Crystal	Symmetry	Case	Theory	Remark	Result	measured
trigonal S5 Se1 Sn2 Ti1	P3m1, no. 156	-	HSE06+D3(BJ)	-	calculated band gap 0.73 eV	-
cubic B3 N6 Na1 Sr4	Im-3m, no. 229	-	HSE06+BSE	-	binding energy of the lowest direct exciton 0.663 eV; refractive index at 589 nm with excitons 2.113	-
tetragonal Ni1 Y2 Zn1	P4/mmm, no. 123	-	MACE-MPA-0 (machine-learned potential)	-	bulk modulus 67 GPa	-
tetragonal F4 In2 Pb1	I4/mmm, no. 139	-	MS0	-	electron effective mass 0.32 m_e	-
trigonal Bi3 Ga5 In1 P3	P3m1, no. 156	-	MACE-MPA-0 (machine-learned potential)	-	shear modulus (Hill average) 13.43 GPa; Young's modulus (Hill average) 36.40 GPa; elastic constant C11 54.42 GPa; elastic constant C12 30.42 GPa; elastic constant C13 33.11 GPa; elastic constant C33 84.29 GPa	-
rhombohedral Mo2 N3 V1	R32, no. 155	-	r²SCAN	-	resistivity times mean free path, ρλ (along c) 5.986 10⁻¹⁶ Ω m²	-
tetragonal I1 La1 O4 Sb2	P4/mmm, no. 123	-	r2SCANh	-	calculated band gap 1.31 eV	-
trigonal Mn1 Te4 Ti1	P-3m1, no. 164	+2.25% [11-20]/[0001] shear strain	rVV10	-	magnetic moment 0.46 μB/atom	-
monoclinic La2 Na2 S3 Se1	Cm, no. 8	-	GGA-PBEsol	-	volume 25.5 Å³/atom	-
tetragonal Al1 K1 S2	P-4m2, no. 115	-	r2SCANh	-	volume 25.9 Å³/atom	-
Cu2GaAlO4	P-3m1	at 4 GPa	rMGGAC	doubtful: the run may have ended in a false, metastable or unconverged electronic or spin state	calculated smallest direct gap 2.491 eV	-
monoclinic In4 La4 S1 Se1	C2/m, no. 12	-	r2SCAN+rVV10	-	volume 28.4 Å³/atom	-
trigonal C1 Si5	P3m1, no. 156	-	r²SCAN	-	formation energy 0.27 eV/atom	-
orthorhombic Mo1 Pt2	Immm, no. 71	under biaxial strain of +1.6% in the (100) plane	HISS	-	density of states within about 0.2 eV of the Fermi level 0.472 states/eV per atom; mean Fermi velocity 6.752 10⁵ m/s; energy relative to the unstrained cell 15.23 meV/atom; mean in-plane stress, positive in tension 10.13 GPa	-
WTaTiC3	P-6	-	HISS	-	calculated band gap 0.00 eV	-
Sc4Zn3CdSn4	Imm2	-	r2SCAN+D3(BJ)	-	density of states within about 0.4 eV of the Fermi level 0.394 states/eV per atom	-
La3CaAu	Pm-3m	-	MACE-MPA-0 (machine-learned potential)	-	volume 41.5 Å³/atom	-
hexagonal Al2 Pd1	P-62m, no. 189	-	LDA	-	formation energy -0.62 eV/atom	-
monoclinic Au1 Ga1 Mg1 Se3	Cm, no. 8	-	HSE	-	mean distance from the Au site to its 4 nearest neighbours 2.631 Å	-
orthorhombic Al1 Au1 Ca1 Sr1	Amm2, no. 38	at the lattice parameters of SrCaAuZn	HSE	-	density of states within about 0.2 eV of the Fermi level 0.675 states/eV per atom; mean Fermi velocity 4.994 10⁵ m/s	-
orthorhombic Hf1 Pd1	Cmcm, no. 63	-	HSE	-	formation energy -0.79 eV/atom	formation enthalpy = -134.8 kJ/mol (high-temperature mixing calorimetry at 1400 K)
MgHfZn2	Fm-3m	-	HSE12	-	elastic constant C44 70.64 GPa; Poisson's ratio (Hill average) 0.244; longitudinal speed of sound in a polycrystal 4.479 km/s; transverse speed of sound in a polycrystal 2.607 km/s; elastic Debye temperature 331.6 K	-
CaNi2Si2N	I4/mmm	-	GGA-PBEsol	-	density of states within about 0.2 eV of the Fermi level 0.307 states/eV per atom; shear modulus (Hill average) 57.23 GPa; Young's modulus (Hill average) 151.5 GPa; elastic constant C11 160.8 GPa; elastic constant C12 112.0 GPa; elastic constant C13 119.5 GPa	-
orthorhombic Ag2 Ge1 S2 Te1	Cmc2$_1$, no. 36	+3% [010]/[001] shear strain	PET-MAD-S 1.6 (machine-learned potential)	-	lowest optical phonon at the zone centre (negative if imaginary) 23.02 cm⁻¹	-